First-principles data

We ran r²SCAN+rVV10 on ThBaAs<sub>2</sub> (Fd-3m) and found that its formation energy is -1.58 eV/atom.

We ran HSEsol on Sn<sub>2</sub>BiAgSe<sub>4</sub> (R3m) and found that its magnetic moment is 0.00 μB/atom.

We ran r²SCAN on Al<sub>3</sub>Li<sub>3</sub>Sb<sub>2</sub>As<sub>2</sub> (F-43m) and found that its magnetic moment is 0.00 μB/atom.

When RbPbBiF6 (I4mm) is calculated with HSEsol, the computed least direct gap is 5.20 eV, the density is 6.59 g/cm³ and the energy above competing phases is 33 meV/atom.

Experimentally, SiC (2H, P63mc) has a band gap of 3.2 eV. We ran GGA-PBE on SiC (carborundum) (P-6m2) and found that its computed band gap is 0.58 eV.

We ran HSE on MgLi<sub>2</sub>GeS<sub>4</sub> (Pc) and found that its computed band gap is 4.05 eV.

When Tl2InNbTe4 (I-42m) is calculated with r²SCAN+rVV10, the density is 6.72 g/cm³, the energy above competing phases is 141 meV/atom and the cohesive energy is 3.35 eV/atom.

When delafossite CuGaO2 (R-3m) is calculated with a Pourbaix diagram (r²SCAN, with tabulated energies of ions and oxides), the largest share of its atoms other than O and H that dissolve or leave as gas at pH 1 from −0.7 to 0.7 V is 100 %, the volume of the solids with oxygen that it turns into where it is least stable at pH 1 from −0.7 to 0.7 V, over its own is 0.0 and the largest driving force to decompose in water at pH 1 from −0.7 to 0.7 V is 0.48 eV per atom.

We ran r²SCAN+U on CoOF (cobalt(III) oxyfluoride) (Pnma) and found that its volume is 11.3 Å³/atom.

When ZnBaPF (P4/nmm) is calculated with r²SCAN, the density is 5.15 g/cm³ and the cohesive energy is 4.05 eV/atom.

When Nd<sub>2</sub>O<sub>6</sub> (R-3c) is calculated with r²SCAN, the formation energy is -2.20 eV/atom.

When Pt<sub>3</sub>Np<sub>2</sub>Si<sub>4</sub> (Cmcm) is calculated with r²SCAN, the density is 11.98 g/cm³, the energy above competing phases is -16 meV/atom, the cohesive energy is 5.94 eV/atom and the states at Fermi level is 0.44 per eV per atom.

When RhAg<sub>2</sub>LiF<sub>6</sub> (R-3) is calculated with r²SCAN, the formation energy is -1.86 eV/atom.

We ran GGA-PBE on PdBaGe<sub>3</sub> (I4mm) and found that its formation energy is -0.58 eV/atom.

When SnBaTl<sub>4</sub>Te<sub>4</sub> (R-3m) is calculated with r²SCAN+rVV10, the volume is 36.6 Å³/atom.

Measurements on LiH3O2 (C2/m) find a volume of 7.59 Å³/atom (diffraction). When LiOH·H<sub>2</sub>O (Cm) is calculated with r²SCAN+rVV10, the volume is 7.4 Å³/atom.

When MnPO4 (purpurite, Pnma) is measured, the density is 3.4 g/cm³. We ran r²SCAN+U+rVV10 on MnPO4 (P21/c) and found that its density is 3.07 g/cm³ and its energy above competing phases is 84 meV/atom.

When Hg<sub>5</sub>KCl<sub>11</sub> (C2/m) is calculated with HSE, the computed band gap is 3.93 eV.

Measurements on MnKSb (P4/nmm) find a volume of 29.00 Å³/atom (diffraction). When MnKSb (P4/nmm) is calculated with GGA-PBE, the volume is 29.3 Å³/atom.

We ran r²SCAN on AlReO4 (C2/m) and found that its formation energy is -2.38 eV/atom.

When Sm3PbN (Pm-3m) is calculated with r²SCAN, the volume is 24.1 Å³/atom.

When MnCl3 (C2/m) is calculated with r²SCAN+U+rVV10, the largest atomic moment is 3.73 μB, the magnetisation is 0.00 T and the lead of parallel spins over the best other order is -19 meV per magnetic atom.

We ran optB86b-vdW on Si<sub>2</sub>HBr (P3m1) and found that its computed excess of a free layer's least direct gap over its band gap is 0.00 eV, its depth of a free layer's highest filled level below the vacuum's is 5.36 eV, its step in the vacuum level across a free layer is 0.75 eV, its computed excess of a free layer's band gap over the crystal's is 0.04 eV and its net moment of a free layer is 0 μB per nm².

Measurements on RbClO4 (Pnma) find a volume of 16.82 Å³/atom (diffraction). We ran r²SCAN on RbClO4 (P21/m) and found that its volume is 16.8 Å³/atom.

In experiments on AuAg3Te2 (I4132), the volume is 23.30 Å³/atom (diffraction). When AuAg<sub>3</sub>Te<sub>2</sub> (Pc) is calculated with r²SCAN+rVV10, the volume is 24.2 Å³/atom.

We ran r²SCAN on SnPtNi<sub>4</sub>Mn<sub>4</sub> (R-3m) and found that its magnetic moment is 0.00 μB/atom.

We ran r²SCAN+rVV10 on La2TeI2 (R-3m) and found that its density is 5.71 g/cm³, its energy above competing phases is 32 meV/atom, its cohesive energy is 4.48 eV/atom and its states at Fermi level is 0.24 per eV per atom.

We ran r²SCAN with independent particles and HSE06's gap, at 589 nm on Mg<sub>2</sub>CoH<sub>5</sub> (dimagnesium cobalt pentahydride) (I4mm) (gap: HSE06, wavelength: 589, thickness: 500) and found that its refractive index at 589 nm, if that lies below the direct gap is 2.67 and its birefringence at 589 nm, if that lies below the direct gap is 0.494.

When Co<sub>2</sub>AgCl<sub>6</sub> (P2<sub>1</sub>/m) is calculated with r²SCAN+U, the formation energy is -0.87 eV/atom.

When Co<sub>2</sub>TeO<sub>6</sub> (P-31m) is calculated with r²SCAN+U, the formation energy is -1.11 eV/atom.

We ran r²SCAN on Au<sub>7</sub>P<sub>10</sub>I (P-31m) and found that its bulk modulus is 92 GPa.

When Sr2Cu2NiO2S2 (I4/mmm) is calculated with r²SCAN, the density is 5.46 g/cm³ and the cohesive energy is 4.61 eV/atom.